Compound	Space group	Case	Functional	Average volume per atom [Å3/atom]	experiment
ZrPtSi2	#31	biaxial ε∥ = -1.2%, (001) plane	DFT-PBEsol	15.3	-
Ba3In2O6	I4/mmm	-	SevenNet-l3i5 (machine-learned potential)	18.1	volume = 17.29 Å³/atom (diffraction)